orthorhombic ZrPd2 in Fddd
functional: r²SCAN
volume per atom: 17 Å3/atom

tetragonal Rb2ZnCl2Br2 in I4/mmm
functional: DFT-LDA
volume per atom: 28 Å3/atom

tetragonal YScCu2O2Te2 in P4mm
functional: r²SCAN
volume per atom: 18 Å3/atom

tetragonal Sc2AuAg3 in P4mm
functional: PET-OMat-S (machine-learned potential)
volume per atom: 19 Å3/atom

orthorhombic Ca2Ag3Au3Ga4 in Imm2
functional: PET-MAD-S 1.6 (machine-learned potential)
volume per atom: 19 Å3/atom

cubic AlNbO4 in F-43m
functional: SevenNet-0+D3(BJ) (machine-learned potential)
volume per atom: 24 Å3/atom

tetragonal TiTaSi in P4/nmm
functional: HSE
volume per atom: 16 Å3/atom

orthorhombic SrCaNb2B8 in Immm
functional: BEEF-vdW
volume per atom: 11 Å3/atom

cubic PdNiIn2 in Fm-3m
functional: PET-OMat-S (machine-learned potential)
volume per atom: 17 Å3/atom

HfPtSe3Te in P3m1
functional: r²SCAN+D3(BJ)
volume per atom: 25 Å3/atom

L12 MnPt3
functional: r²SCAN
volume per atom: 15 Å3/atom
measured: volume 14.80 Å³/atom (diffraction)

cubic Au2As in Fm-3m
functional: MS1
volume per atom: 20 Å3/atom

monoclinic CsRbH2Se2 in Pm
functional: r²SCAN+SOC
volume per atom: 32 Å3/atom

orthorhombic Sr2CuAgF8 in Fmmm
functional: HSEsol
volume per atom: 14 Å3/atom

trigonal SnSi3 in P3m1
functional: GGA-PBEsol
volume per atom: 23 Å3/atom

rhombohedral ZrS2 in R-3m, pressure: 1.5 GPa
functional: rev-vdW-DF2
volume per atom: 22 Å3/atom